Crystal & Symmetry & Case & measured & Functional & V/N [Å3/atom] \\
\hline
EuPd2AuSb (europium palladium gold antimonide) & No. 129 & - & - & r2SCAN & 21.7 \\
CuBrCl8 & P1 & - & - & PBE & 38.8 \\
YNiGe (yttrium nickel germanide) & No. 44 & NM calculation & - & r2SCAN & 18.1 \\
NaBC5 & No. 6 & NM calculation & - & r2SCAN & 10.9 \\
HgCs2SiO4 & No. 5 & - & - & r2SCAN+rVV10 & 18.4 \\
S2O3Cl4 & No. 1 & - & - & rev-vdW-DF2 & 22.0 \\
NaLiS (sodium lithium sulfide) & No. 189 & - & - & r2SCAN & 17.2 \\
CuFe4S4 (copper iron sulfide) & No. 59 & - & - & r2SCAN+rVV10 & 17.0 \\
cobalt monoboride (CoB) & No. 198 & - & CoB (Pnma): volume 7.86 Å³/atom (diffraction) & PBE & 8.0 \\
CoNa2NH2 & No. 71 & - & - & r2SCAN & 12.2 \\
CrNa4Se2Br3 & No. 166 & - & - & r2SCAN+rVV10 & 22.9 \\
Pd13Te5 (palladium telluride) & No. 87 & - & - & r2SCAN & 17.8 \\
BeCO3 & Ama2 & - & - & PBE0 & 10.2 \\
TiP2Se3S3 & P1 & - & - & r2SCAN & 25.6 \\
OsCaBH & No. 129 & - & - & r2SCAN & 15.0 \\
Ca9Ag intermetallic & No. 63 & - & - & PBE & 39.0 \\
AlLiSiS4 & No. 23 & - & - & HSEsol & 22.2 \\
NiCo2S2 (nickel cobalt sulfide) & No. 5 & - & - & r2SCAN & 13.2 \\
PrBO3 & Pna21 & - & - & PBE & 12.5 \\
Nb5Re4Ir9Pd2 intermetallic & No. 123 & - & - & r2SCAN & 15.1 \\
beta-titanous chloride & No. 193 & - & volume 24.77 Å³/atom (diffraction) & rev-vdW-DF2 & 23.6 \\
chromium(III) hydride (CrH3) & No. 167 & - & - & r2SCAN & 8.0 \\
Y3GaC (yttrium gallium carbide) & No. 221 & - & - & r2SCAN & 22.9 \\
BaHfSe3 (barium hafnium selenide) & No. 194 & - & - & r2SCAN+rVV10 & 28.0 \\
Rb2Hf2O5 (rubidium hafnium oxide) & No. 12 & - & - & HSE06 & 19.3 \\
ErIr4B4 (erbium iridium boride) & No. 137 & - & - & PBE & 12.0 \\
Na2Pb2O3 & I213 & - & - & HSE06 & 17.7 \\
chromous fluoride (CrF2) & No. 14 & - & volume 12.96 Å³/atom (diffraction) & r2SCAN+rVV10 & 12.8 \\
Cs3TeO3I & No. 160 & - & - & r2SCAN & 34.5 \\
Ta2TlO4F3 & No. 140 & - & - & r2SCAN+rVV10 & 15.2 \\
SrLaCrO4 & I4mm & - & - & r2SCAN+U & 13.3 \\
PbTl3SBr3 & No. 160 & - & - & optB88-vdW & 32.3 \\